{"formula": "molybdenum vanadium sulfide MoV2S6", "sg": "R-3, #148", "case": "keeping the MoSn2S6 lattice", "xc": "DFT-HSE06", "net spin moment [Bohr magnetons per atom]": 0.44}
{"formula": "hafnium zirconium carbide HfZr2C3", "sg": "P3m1, #156", "case": "(0001) in-plane biaxial strain of +0.8%", "xc": "DFT-PBEsol", "E(ε) − E(0) [meV/atom]": 1.329, "mean in-plane stress (negative in compression) [GPa]": 1.661}
{"formula": "Ga2CuAgSeSTe2", "sg": "P1, #1", "xc": "DFT-HSE06", "formation enthalpy [eV/atom]": -0.49}
{"formula": "N2SeS2O2", "sg": "C2/c, #15", "case": "P = 1 GPa", "xc": "rVV10", "lowest optical phonon frequency at Γ (imaginary shown as negative) [cm-1]": 45.30}
{"formula": "ZnPb4S4Te", "sg": "Imm2, #44", "xc": "GAM", "directional harmonic mean hole mass ⟨1/m_h*⟩⁻¹ [m_e]": 0.787}
{"formula": "potassium tin arsenide KSnAs", "sg": "P3m1, #156", "xc": "DFT-HSE06", "computed minimum direct band gap [eV]": 0.884}
{"formula": "chromium nitride Cr3N2", "sg": "R-3m, #166", "xc": "r2SCAN+rVV10", "formation enthalpy [eV/atom]": -0.46}
{"formula": "MgGa2S4", "sg": "P-42m", "xc": "PET-OMat-S (machine-learned potential)", "Voigt–Reuss–Hill shear modulus [GPa]": 19.23, "E_VRH [GPa]": 50.48, "elastic constant C11 [GPa]": 65.21, "elastic constant C12 [GPa]": 50.19, "elastic constant C13 [GPa]": 28.60, "elastic constant C33 [GPa]": 63.22}
{"formula": "Si3CGe2", "sg": "I-4m2, #119", "case": "-3.6% uniaxial deformation along [110]", "xc": "DFT-r2SCAN", "remark": "without LO-TO splitting", "highest Γ-point phonon frequency [cm-1]": 602}
{"formula": "beryllium cadmium oxide BeCdO2", "sg": "I-42d, #122", "case": "+2% uniaxial deformation along [100]", "xc": "PBEsol on HSE06 bands + SOC", "directionally averaged electron mobility at 300 K [cm2/V·s]": 113.0, "electron mobility along the stress direction at 300 K [cm2/V·s]": 125.2, "electron mobility μ_e at 300 K averaged over directions normal to the stress axis [cm2/V·s]": 106.8}
{"formula": "yttrium niobium vanadium oxide Y2NbVO8", "sg": "I-4, #82", "xc": "DFT-PBEsol", "remark": "doubtful", "directional harmonic mean hole mass ⟨1/m_h*⟩⁻¹ [m_e]": 2.552}
{"formula": "PbCdSSe", "sg": "R3m, #160", "xc": "DFT (LDA)", "lowest optical phonon frequency at Γ (imaginary shown as negative) [cm-1]": -26.90}
{"formula": "intermetallic BaMgAl3", "sg": "I-4m2, #119", "case": "keeping the BaMgGa3 lattice", "xc": "DFT-PBEsol", "computed VBM–CBM gap [eV]": 0.00}
{"formula": "CdZnS2", "sg": "Cm", "xc": "WC", "computed VBM–CBM gap [eV]": 1.28}
{"formula": "NiPd5GeSi2", "sg": "Amm2", "xc": "MACE-MPA-0 (machine-learned potential)", "formation enthalpy [eV/atom]": -0.59}
{"formula": "Sc4N2O3", "sg": "C2/m, #12", "xc": "DFT-PBEsol", "Θ_D (elastic) [K]": 661.4}
{"formula": "intermetallic MnPbAl2", "sg": "I4/mmm, #139", "xc": "LDA+SOC", "computed VBM–CBM gap [eV]": 0.00}
{"formula": "Cu3BiS4", "sg": "P-43m", "xc": "DFT-HSE06", "formation enthalpy [eV/atom]": -0.24}
{"formula": "Hf2FeCu", "sg": "Fm-3m", "xc": "DFT-PBEsol", "remark": "without LO-TO splitting", "highest Γ-point phonon frequency [cm-1]": 177}
{"formula": "K2AcYSe4", "sg": "P2/m", "xc": "r2SCAN+SOC", "volume per atom [Å³/atom]": 31.9}
{"formula": "intermetallic Ca3Hg2Ga", "sg": "P4/mmm, #123", "xc": "MACE-MPA-0 (machine-learned potential)", "lowest optical phonon frequency at Γ (imaginary shown as negative) [cm-1]": 40.72}
{"formula": "intermetallic MgZrIrTl", "sg": "F-43m, #216", "xc": "CAM-B3LYP", "lowest optical phonon frequency at Γ (imaginary shown as negative) [cm-1]": 123.2}
{"formula": "Ag3NaRb2Cs2S4", "sg": "Fmm2, #42", "case": "keeping the Cs2Rb2K3NaS4 lattice", "xc": "HSEsol", "computed minimum direct band gap [eV]": 1.718}
{"formula": "intermetallic WPd2Ag", "sg": "P4/mmm, #123", "case": "(001) in-plane biaxial strain of +1.5%", "xc": "DFT-r2SCAN", "remark": "without LO-TO splitting", "highest Γ-point phonon frequency [cm-1]": 206}
{"formula": "ScGa2AlN4", "sg": "Pmm2", "xc": "SevenNet-0 (machine-learned potential)", "remark": "without LO-TO splitting", "highest Γ-point phonon frequency [cm-1]": 690}
{"formula": "L21 AlCu2Ti", "case": "+3% uniaxial deformation along [110]", "xc": "vdW-DF2", "volume per atom [Å³/atom]": 14.7, "lab value": "unstrained AlCu2Ti (Fm-3m): volume 13.66 Å³/atom (diffraction)"}
{"formula": "NbB4", "sg": "Immm", "xc": "DFT-r2SCAN", "remark": "without LO-TO splitting", "highest Γ-point phonon frequency [cm-1]": 813}
{"formula": "magnesium zinc telluride MgZn5Te6", "sg": "P3m1, #156", "xc": "DFT-PBEsol", "directional harmonic mean hole mass ⟨1/m_h*⟩⁻¹ [m_e]": 0.240, "Voigt–Reuss–Hill shear modulus [GPa]": 20.67, "E_VRH [GPa]": 54.11, "elastic constant C11 [GPa]": 77.60, "elastic constant C12 [GPa]": 35.06}
{"formula": "Mg3Cu2In", "sg": "P4/mmm", "xc": "DFT-PBEsol", "lowest optical phonon frequency at Γ (imaginary shown as negative) [cm-1]": 58.36}
{"formula": "PtS", "sg": "P42/mmc", "case": "-4.5% biaxial strain in the (100) plane, other dimensions held", "xc": "PBEsol+SOC", "computed minimum direct band gap [eV]": 0.496, "lab value": "unstrained PtS (P42/mmc): optical gap 0.8 eV (300 K, direct)"}
{"formula": "Rb3LuBr6", "sg": "R-3", "xc": "DFT-PBEsol", "electron effective mass m* [m_e]": 0.37}
{"formula": "BiRbFr2H2F4", "sg": "I4/mmm, #139", "xc": "PET-MAD-S 1.6 (machine-learned potential)", "volume per atom [Å³/atom]": 24.2}